First-principles data

Task: estimate the PBE result for MgZn2O3 in Imm2 (+1% biaxial strain in the (001) plane).
Answer: longest center-to-vertex distance in the Mg coordination polyhedron 1.991 Å and lattice strain perpendicular to the (001) planes -1.508 %

Q: What does PBEsol give for PbCd2F6 in I4/mmm, tetragonal (+3% biaxial strain in the (001) plane)?
A: The computed energy gap is 2.2 eV.

Task: estimate the MACE-MPA-0 (machine-learned potential) result for lithium chromium oxide (LiCrO2) in C2/m, monoclinic (remark: doubtful).
Answer: average volume per atom 9 Å³ per atom
In the lab, LiCrO2 (R-3m) shows a volume of 8.76 Å³/atom (diffraction).

Q: What does r2SCAN+D3(BJ) give for Sn2HfS6 in P-3m1, trigonal (-1% biaxial strain in the (0001) plane)?
A: The directional harmonic mean hole mass ⟨1/mh*⟩⁻¹ is 0.406 m_0, the total energy per atom referenced to zero strain is 2.605 meV per atom and the average in-plane stress (tensile positive) is -1.786 GPa.

Q: What does r2SCAN give for MgCd3Se4 in Amm2, orthorhombic (-3% uniaxial strain along [100])?
A: The directional harmonic mean hole mass ⟨1/mh*⟩⁻¹ is 0.311 m_0, the total energy per atom referenced to zero strain is 3.755 meV per atom and the uniaxial stress σ (positive in tension) is -1.421 GPa.

Task: estimate the GFN1-xTB (tight binding) result for GeBi4Te7 in P-3m1 (at 2 GPa).
Answer: average volume per atom 28 Å³ per atom

Task: estimate the LDA result for cristobalite-type AlPO4 in I-4.
Answer: average volume per atom 14 Å³ per atom
In experiments on AlPO4 (P3121), the volume is 12.86 Å³/atom (diffraction).

Q: What does rVV10 give for W3MoO8 in P-6m2?
A: The incompressibility is 110 GPa.

Task: estimate the PBEsol result for Ta5C2N3 in R-3m, rhombohedral (remark: doubtful).
Answer: DOS near EF (about ±0.2 eV) 0.348 states/eV per atom

Task: estimate the PBEsol result for beta1-PdZn.
Answer: DOS near EF (about ±0.2 eV) 0.214 states/eV per atom and Fermi-surface average of vF 10.88 10⁵ m/s

Task: estimate the PBEsol result for antifluorite dimagnesium carbide.
Answer: lowest Γ-point phonon frequency excluding acoustic modes (imaginary reported as negative) 374.1 1/cm, mean clamped-ion dielectric constant 8.861, orientationally averaged refractive index in the long-wavelength limit 2.977 and birefringence Δn (ne − no) 0.000

Task: estimate the PBE+D3(BJ) result for NbW3Se8 in Imm2 (+1.5% shear strain between [001] and [010]).
Answer: computed energy gap 0.0 eV

Q: What does r2SCAN give for Zr4GeSb7 in Pm, monoclinic (-1.6% biaxial strain in the (001) plane)?
A: The average volume per atom is 23 Å³ per atom.

Task: estimate the HSE06@PBE result for CdMgS2 in R3m, rhombohedral (+1.5% biaxial strain in the (0001) plane, other dimensions held).
Answer: computed energy gap 2.7 eV

Task: estimate the PBE result for barium titanium sulfide (BaTiS3) in Pm-3m, cubic.
Answer: average volume per atom 23 Å³ per atom
Experimentally, BaTiS3 (P63/mmc) has a volume of 22.92 Å³/atom (diffraction).

Task: estimate the r2SCAN result for KLiTa2O6 in R3, rhombohedral (remark: doubtful).
Answer: directional harmonic mean hole mass ⟨1/mh*⟩⁻¹ 1.855 m_0